DFT results

When wurtzite AlSb (biaxial ε∥ = +1%, (11-20) plane) is calculated with GW (G0W0@PBE), the calculated band gap is 1.55 eV. Experiment gives unstrained AlSb (phase not stated) a band gap of 1.6 eV (indirect, approximate absorption edge, optical absorption).
When Sn3SiGe2N6 (space group C2/m) is calculated with DFT-PBEsol, the electronic density of states near the Fermi level (within about 0.4 eV) is 0.120 states/eV per atom.
We ran DFT-r2SCAN on spinel CdIn₂Se₄ (space group Fd-3m) and found that its Poisson's ratio (Voigt–Reuss–Hill average) is 0.361, its polycrystalline longitudinal sound velocity is 3.834 km/s, its vt (polycrystal) is 1.790 km/s and its Debye temperature from elastic constants is 200.5 K.
We ran PET-OMat-S (machine-learned potential) on Al₂PAs (space group R3m) ([1-100] axis strained uniaxially by -1.5%) and found that its volume per atom is 22.0 Å3/atom.
When GeSi₃C₄ (space group R3m) is calculated with SCAN, the electronic density of states near the Fermi level (within about 0.2 eV) is 0.083 states/eV per atom.
When PdRuSi (space group P-62m) is calculated with PET-OMat-S (machine-learned potential), the bulk elastic modulus is 200 GPa.
When PtNiAl₂ (space group Pmn2₁) ([010] axis strained uniaxially by -4.5%) is calculated with PET-MAD-S 1.6 (machine-learned potential), the volume per atom is 13.4 Å3/atom.
We ran DFT (LDA) on rock-salt ZrS (space group Fm-3m) (remark: doubtful: it includes the strain energy of another functional's geometry) and found that its formation energy is -1.66 eV per atom.
When ZnCd₂Hg₃S₃Te₃ (space group Cm) (biaxial ε∥ = +1%, (001) plane) is calculated with PBE0, the calculated band gap is 0.83 eV.
We ran PBE+U on Rb₃FeSi₂O₇ (space group C2/c) and found that its formation energy is -2.58 eV per atom.
When Zr₂Ge₂PI (space group P4mm) is calculated with DFT-PBE, the calculated band gap is 0.00 eV.
When ReSTe (space group P-6m2) is calculated with rev-vdW-DF2, the cell parameter a is 3.350 angstrom, the unit-cell edge length c is 13.01 angstrom, the volumetric mass density is 9.080 g/cm^3 and the average nearest-neighbor distance ⟨dNN⟩ is 2.565 angstrom.
When NaSrGa₆ (space group P4/mmm) is calculated with MACE-MPA-0 (machine-learned potential), the formation energy is -0.13 eV per atom.
We ran PBE+U on Zn₂CrMnF₁₀ (space group P2₁/c) and found that its magnetic moment is 0.50 Bohr magnetons per atom.
We ran SevenNet-l3i5 (machine-learned potential) on Ni₆GaSi (space group P4/mmm) (ε = +2% along [110], all other strain components zero) and found that its energy relative to the unstrained structure is 4.028 meV per atom and its applied uniaxial stress (σ > 0 for tension) is 5.634 GPa.
When a 2D slab of Mo₄S₆TeSe (-1.5% in-plane biaxial strain) is calculated with DFT-PBEsol, the calculated Eg (direct) is 1.571 eV.
We ran PET-OMAD-S (machine-learned potential) on AuCuSn₂ (space group P-3m1) and found that its volume per atom is 20.3 Å3/atom.
When Ca₂LuTaO₆ (space group P4/mmm) is calculated with r²SCAN+D3(BJ) (remark: doubtful), the hole conductivity effective mass (directional harmonic mean) is 0.843 m₀.
We ran DFT (LDA) on Hf3Zr2C2N3 (space group R3m) (+1.6% biaxial strain in the (0001) plane) and found that its electronic density of states near the Fermi level (within about 0.2 eV) is 0.246 states/eV per atom.
We ran r²SCAN+rVV10 on AgInSi (space group I4mm) and found that its calculated band gap is 0.00 eV.
We ran optB88-vdW on Ti₂PtSe₂Te₄ (space group P3m1) ([11-20] axis strained uniaxially by -4.5%) and found that its calculated band gap is 0.00 eV.
We ran DFT-r2SCAN on RbLiNb₂O₆ (space group R3) and found that its calculated band gap is 4.43 eV.
When Mn₂Fe₃ (space group Fmmm) ([010] axis strained uniaxially by -2.4%) is calculated with DFT-PBEsol, the maximum distance from Mn to its first-shell neighbors is 2.433 angstrom and the avg. transverse strain εT is 0.845 %.
When Ga₃PAs₂ (space group I-4m2) (lattice parameters set to Al₃PAs₂ values) is calculated with PW91, the electron band mass is 0.04 m₀.
We ran GFN1-xTB (tight binding) on TiO2-II (space group Pbcn) (+1% biaxial strain in the (100) plane) and found that its volume per atom is 9.3 Å3/atom. As measured, unstrained TiO2 (P42/mnm) has a volume of 10.39 Å³/atom (300 K, diffraction).
When LiNiP₂O₇ (space group C2) (biaxial ε∥ = -0.8%, (100) plane) is calculated with DFT-r2SCAN, the volume per atom is 9.9 Å3/atom.
We ran MACE-MPA-0 (machine-learned potential) on Ga4NSb3 (space group P-4m2) (remark: doubtful: it relaxed to a cell whose proportions differ from the given one's by over 8%) and found that its volume per atom is 24.1 Å3/atom.
We ran DFT-PBE on LiCoPO₄ (space group R-3) (remark: not the ground state) and found that its max. atomic spin moment ms is 2.557 μB. In experiments on LiCoPO4 (olivine, orthorhombic, Pnma), the ordered moment is 3.54 μB (single crystal, for Co, 2 K, single-crystal neutron diffraction).
We ran TPSS on Ba₂SrO₃ (space group P-3m1) (P = 3 GPa) and found that its calculated band gap is 2.51 eV.
We ran rev-vdW-DF2 on HfZrSe₄ (space group P-3m1) and found that its volume per atom is 25.0 Å3/atom.
When Al₂AsSb (space group P-4m2) is calculated with DFT-r2SCAN (remark: doubtful: it includes the strain energy of another functional's geometry), the formation energy is -0.41 eV per atom.
When PbIn2ZrO6 (space group R32) is calculated with mBJ, the electron band mass is 1.21 m₀.